Computed values

compound & symmetry & system & expt. & method & volume [Å³ per atom] \\
\hline
ordered Mg0.5Zn0.5Te & P-4m2, no. 115 & - & - & SCAN & 30.9 \\
D023 zirconium trialuminide & I4/mmm, no. 139 & under an applied pressure of 10 GPa & ZrAl3 (I4/mmm) at ambient pressure: volume = 17.26 Å³/atom (diffraction) & EAM (force field) & 16.7 \\
AgAu3Cu2Sn2 & Pm & -1.5% biaxial strain in the (001) plane & - & PET-MAD-S 1.6 (machine-learned potential) & 18.0 \\
alpha-elemental tin & - & under an applied pressure of 0.5 GPa & Sn (Fd-3m) at ambient pressure: volume = 34.19 Å³/atom (diffraction) & GGA-PBE & 36.4 \\
SnGeSiN4 & Pm, no. 6 & - & - & MACE-MPA-0 (machine-learned potential) & 13.3 \\
YScIn2N4 & Fmmm, no. 69 & -1.5% [010] uniaxial strain & - & GGA-PBE & 13.1 \\
NbCrCN & P3m1, no. 156 & (11-20)-plane biaxial strain: +2% & - & r²SCAN & 9.9 \\
6H-zinc monoselenide & - & initialized in the P63mc phase & ZnSe (F-43m): volume = 22.76 Å³/atom (diffraction) & GGA-PBE & 23.5 \\
LaYCuS4 & I4mm & - & - & GGA-PBEsol & 19.8 \\
LuNbO4 (lutetium orthoniobate) & P-4m2, no. 115 & - & - & SevenNet-l3i5 (machine-learned potential) & 11.3 \\
β-cobalt monoaluminide & - & - & - & GGA-PBE & 11.6 \\
Cr3Ge & Pm-3n & - & - & GGA-PBEsol & 11.6 \\
Be5Fe2Al4 & C2/m, no. 12 & (001)-plane biaxial strain: +2.4% & - & GGA-PBE & 11.7 \\
GaVS4 & Cmmm & at 5 GPa & - & SevenNet-l3i5 (machine-learned potential) & 17.9 \\
ordered Sc0.6Al0.2Ga0.2N & Imm2, no. 44 & (010)-plane biaxial strain: +2.25% & - & r²SCAN & 10.7 \\
TaZr2MoB8 & Pmmm, no. 47 & - & - & PET-OMat-S (machine-learned potential) & 9.6 \\
CoNi2WO6 & R3 & at 6 GPa & - & GGA-PBE & 10.1 \\
B1 lead monoselenide & - & - & volume = 28.67 Å³/atom (298 K, diffraction) & GGA-PBEsol & 28.3 \\
BaPbSn2O6 & Pmm2, no. 25 & under an applied pressure of 4 GPa & - & TPSS & 13.8 \\
ordered Hf1.5Zr0.5NbN3 & P3m1, no. 156 & - & - & GGA-PBE & 11.5 \\
Ba4CaO5 & I4/mmm & - & - & GGA-PBE & 20.8 \\
WCrGe2Si2 & Amm2, no. 38 & - & - & r²SCAN & 13.5 \\
Hg6SeS2Te3 & P31m, no. 157 & - & - & PET-OMat-S (machine-learned potential) & 32.5 \\
Co2AlO4 & Fd-3m & - & - & GGA-PBEsol & 9.7 \\